{"compound": "In5GaP4Sb2", "space_group": "C222", "system": "-0.5% uniaxial strain along [010]", "method": "MACE-MPA-0 (machine-learned potential)", "volume [Å³ per atom]": 28.5}
{"compound": "tetragonal AuPd2Sn", "space_group": "#119", "method": "PBEsol", "formation energy [eV per atom]": -0.37}
{"compound": "tetragonal O4Sc4Zr", "space_group": "#87", "method": "PBEsol", "formation energy [eV per atom]": -2.69}
{"compound": "Zn8SeTe7", "space_group": "P3m1", "system": "-3% biaxial strain in the (10-10) plane, other dimensions held", "method": "DD-r2SCANH", "theoretical smallest direct gap [eV]": 1.913}
{"compound": "trigonal AlAsGeSe", "space_group": "#156", "method": "rSCAN", "remark": "doubtful: it includes the strain energy of another functional's geometry", "formation energy [eV per atom]": -0.48}
{"compound": "rhombohedral Co3IrNb2", "space_group": "#166", "system": "constrained to the Zr2IrCo3 lattice", "method": "LDA", "theoretical band gap [eV]": 0.00}
{"compound": "monoclinic Cu3InO6Y2", "space_group": "#12", "method": "HSE06", "remark": "doubtful: it includes the strain energy of another functional's geometry", "energy of mixing from YCuO2 and InCuO2 in the R-3m structure [meV/atom]": 21.55}
{"compound": "triclinic AsF6O2P", "space_group": "#2", "system": "P = 4 GPa", "method": "rVV10", "theoretical band gap [eV]": 4.18}
{"compound": "Mg4CdZnSe6", "space_group": "P2/m", "method": "PBEsol", "remark": "doubtful", "mean electronic relative permittivity": 8.227, "long-wavelength refractive index (mean over directions)": 2.868}
{"compound": "CuCl3", "space_group": "C2/m", "system": "-3.6% uniaxial strain along [001]", "method": "PBEsol+SOC", "magnetic moment [μB per atom]": 0.00}
{"compound": "monoclinic CClLaN2", "space_group": "#11", "method": "r2SCAN", "theoretical band gap [eV]": 3.68}
{"compound": "monoclinic S5Sn3TaTe3", "space_group": "#6", "method": "r2SCAN+rVV10", "volume [Å³ per atom]": 26.8}
{"compound": "tetragonal zircon bismuth vanadate", "system": "+0.8% biaxial strain parallel to (001)", "method": "r2SCAN", "theoretical smallest direct gap [eV]": 2.946}
{"compound": "CaLa", "space_group": "P-6m2", "method": "PET-OMat-S (machine-learned potential)", "volume [Å³ per atom]": 38.8}
{"compound": "orthorhombic AgIn", "space_group": "#51", "method": "HSE06", "remark": "doubtful: it includes the strain energy of another functional's geometry", "formation energy [eV per atom]": -0.02}
{"compound": "wurtzite BeO", "space_group": "P63mc", "system": "+2.4% uniaxial strain along [1-100]", "method": "r2SCAN", "energy relative to the unstrained cell [meV/atom]": 4.724, "uniaxial stress, positive in tension [GPa]": 9.570}
{"compound": "monoclinic tungsten trioxide", "space_group": "#14", "system": "under uniaxial strain of -3% in the [100] direction", "method": "B3LYP", "remark": "doubtful", "volume [Å³ per atom]": 14.2, "lab value": "unstrained WO3 (P21/c): volume 13.22 Å³/atom (diffraction)"}
{"compound": "trigonal CoCuGa2Ni", "space_group": "#156", "method": "LDA", "formation energy [eV per atom]": -0.15}
{"compound": "In4As3Sb", "space_group": "R3m", "method": "N12", "theoretical band gap [eV]": 0.00}
{"compound": "rhombohedral CdPb3S2Se2", "space_group": "#160", "system": "under uniaxial strain of -4.5% in the [11-20] direction", "method": "PET-OMAD-S (machine-learned potential)", "lowest optical phonon at the zone centre (negative if imaginary) [cm⁻¹]": 29.38}
{"compound": "Be2Cd3STe4", "space_group": "Imm2", "method": "HSEsol", "theoretical band gap [eV]": 1.69}
{"compound": "monoclinic Mg2N4TaV", "space_group": "#10", "method": "r2SCAN", "formation energy [eV per atom]": -1.27}
{"compound": "hexagonal titanium monoselenide", "space_group": "#194", "system": "+1% [0001] uniaxial strain, lateral dimensions fixed", "method": "PBEsol", "mean distance to the nearest neighbour [Å]": 2.583, "shortest distance from Se to its first shell of neighbours [Å]": 2.583, "longest distance from Se to its first shell of neighbours [Å]": 2.583}
{"compound": "monoclinic As4Rh4STe3", "space_group": "#8", "system": "constrained to the Rh4As4Se3S lattice", "method": "TASK", "density of states within about 0.4 eV of the Fermi level [states/eV per atom]": 0.074}